Li2AuSb (F-43m); r2SCAN; density: 7.882 g/cm³; mean distance to the nearest neighbour: 2.834 Å; lattice constant a: 6.544 Å; mean distance from the Au site to its 8 nearest neighbours: 2.834 Å [experiment: a = 6.442 Å (Li2EX series)]
AgAlO₂ (P3m1, trigonal); PBEsol; density: 5.633 g/cm³; mean distance to the nearest neighbour: 1.872 Å; lattice constant a: 3.040 Å; lattice constant c: 6.146 Å; mean distance from the Ag site to its 4 nearest neighbours: 2.305 Å
Zr2CSi (Pmm2); PBE; density: 5.521 g/cm³; mean distance to the nearest neighbour: 2.446 Å; lattice constant a: 3.057 Å; lattice constant b: 3.222 Å; lattice constant c: 6.796 Å; mean distance from the Zr site to its first shell of neighbours: 2.372 Å
NaSnHBr₂ (P4/mmm, tetragonal); PBE; density: 3.553 g/cm³; mean distance to the nearest neighbour: 2.709 Å; lattice constant a: 5.897 Å; lattice constant c: 4.067 Å; mean distance from the H site to its 2 nearest neighbours: 2.033 Å
Al₂YLuO₆ (P3m1, trigonal); PBEsol; density: 5.922 g/cm³; mean distance to the nearest neighbour: 1.948 Å; lattice constant a: 3.278 Å; lattice constant c: 12.47 Å; mean distance from the Al site to its 7 nearest neighbours: 2.320 Å
Nb2CN (Imm2); r2SCAN; density: 7.984 g/cm³; mean distance to the nearest neighbour: 2.196 Å; lattice constant a: 4.430 Å; lattice constant b: 4.435 Å; lattice constant c: 17.94 Å
NbVSe₅ (Cm, monoclinic); PBEsol; density: 4.765 g/cm³; mean distance to the nearest neighbour: 2.350 Å; lattice constant a: 15.49 Å; lattice constant b: 4.839 Å; lattice constant c: 5.017 Å; β of the conventional cell: 92.96 °
B20 CoSi (P2₁3, cubic), [001] axis strained uniaxially by -3%; PBEsol; density: 6.877 g/cm³; mean distance to the nearest neighbour: 2.272 Å; shortest distance from Si to its first shell of neighbours: 2.272 Å; longest distance from Si to its first shell of neighbours: 2.743 Å; mean transverse strain: 0.896 % [experiment: unstrained CoSi (B20, P213): density = 6.5 g/cm³]
D022 VAl3 (I4/mmm); PBEsol; density: 3.779 g/cm³; mean distance to the nearest neighbour: 2.649 Å; lattice constant a: 3.746 Å; lattice constant c: 8.262 Å; mean distance from the V site to its 12 nearest neighbours: 2.742 Å [experiment: a = 3.78, c = 8.321 Å (diffraction)]
In2O3 (C2/m); PBE; density: 6.692 g/cm³; mean distance to the nearest neighbour: 2.111 Å; lattice constant a: 12.34 Å; lattice constant b: 3.364 Å; lattice constant c: 6.916 Å; β of the conventional cell: 106.2 ° [experiment: In2O3 (cubic bixbyite, Ia-3): density = 7.17 g/cm³ (298 K)]
GaTaO₄ (C2, monoclinic); LDA; density: 5.675 g/cm³; mean distance to the nearest neighbour: 1.818 Å; lattice constant a: 8.882 Å; lattice constant b: 5.646 Å; lattice constant c: 11.30 Å; β of the conventional cell: 102.8 °
Hf₂V₃N₅ (R3̄m, rhombohedral); PBEsol; density: 10.01 g/cm³; mean distance to the nearest neighbour: 2.115 Å; lattice constant a: 3.031 Å; lattice constant c: 36.29 Å; mean distance from the V site to its 6 nearest neighbours: 2.079 Å
ordered Sn₀.₅Ge₀.₅S (R3̄m, rhombohedral); PBEsol; density: 5.002 g/cm³; mean distance to the nearest neighbour: 2.734 Å; lattice constant a: 3.902 Å; lattice constant c: 19.29 Å; mean distance from the S site to its 6 nearest neighbours: 2.770 Å
In₅GaNAs₅ (Cm, monoclinic); PBEsol; density: 5.780 g/cm³; mean distance to the nearest neighbour: 2.420 Å; lattice constant a: 15.29 Å; lattice constant b: 4.135 Å; lattice constant c: 9.739 Å; β of the conventional cell: 105.5 °
ZnHg₂STe₂ (P3m1, trigonal); PBEsol; density: 7.160 g/cm³; mean distance to the nearest neighbour: 2.572 Å; lattice constant a: 4.354 Å; lattice constant c: 10.65 Å; mean distance from the Zn site to its 4 nearest neighbours: 2.566 Å
wurtzite LiCl; PBEsol; density: 1.748 g/cm³; mean distance to the nearest neighbour: 2.355 Å; lattice constant a: 3.882 Å; lattice constant c: 6.169 Å; mean distance from the Li site to its 4 nearest neighbours: 2.357 Å [experiment: LiCl (Fm-3m): density = 2.068 g/cm³ (single crystal, 295 K); LiCl (P63mc): a = 3.852, c = 6.118 Å (film, 223 K, powder X-ray diffraction)]